According to PBE+D3, orthorhombic O₂₁Pb₄Se₆V₂ [#43] (remark: D3 may have made this false) has a lattice parameter along the a axis of 12.390 Å, a lattice parameter b of 25.184 Å and a c of 13.118 Å. Experiment gives it a = 12.215, b = 25.029 Å (single crystal, 296 K, single-crystal X-ray diffraction, on the paper's own axes).

At the r²SCAN level, ilmenite sodium bismuthate [#148] shows an average volume per atom of 14.4 Å³/atom. Experimentally, it has a volume of 14.31 Å³/atom (diffraction).

At the r²SCAN0 level, wurtzite CdS [P63mc] shows a shear modulus (isotropic average) of 18.0 GPa, an aggregate Young's modulus of 49.4 GPa, an orientation-averaged Poisson's ratio of 0.371, a c11 of 89.6 GPa, a c12 of 54.8 GPa and a c13 of 47.6 GPa. As measured, it has a shear modulus of 15 GPa, a Young's modulus of 42 GPa, a Poisson's ratio of 0.38, a C11 of 90.7 GPa, a C12 of 52.08 GPa (hexagonal, single crystal, 298 K) and a C13 of 46.2 GPa (hexagonal, single crystal).

At the HSE06 level, B2 CdTm shows a heat of formation of -0.34 eV/atom.

At the PBEsol level, chalcopyrite silver indium sulfide [#122] shows a theoretical minimum direct band gap of 0.26 eV. In the lab, it shows a band gap of 1.87 eV (tetragonal chalcopyrite).

At the r²SCAN+D3 level, cubic titanium hydride shows an average volume per atom of 7.0 Å³/atom. In the lab, it shows a volume of 7.25 Å³/atom (diffraction).

According to r²SCANh, cubic lanthanum zirconate [#227] has a shear modulus (isotropic average) of 92.0 GPa, an aggregate Young's modulus of 235 GPa, an orientation-averaged Poisson's ratio of 0.275, a c11 of 289 GPa, a c12 of 116 GPa and a c13 of 116 GPa. In the lab, it shows a shear modulus of 94.2 GPa (pyrochlore, ceramic, 298 K, fully dense value, ultrasonic pulse-echo), a Young's modulus of 204.6 GPa (polycrystal, 98.75% dense, ultrasonic reflection) and a Poisson's ratio of 0.268 (pyrochlore, 298 K, ultrasonic pulse-echo).

According to MS2, TiFe [Pm-3m] has a c33 of 421 GPa, a c44 of 117 GPa and a c66 of 117 GPa. Experiment gives it a C44 of 74.9 GPa (B2 (CsCl type), ultrasonic resonance and velocity).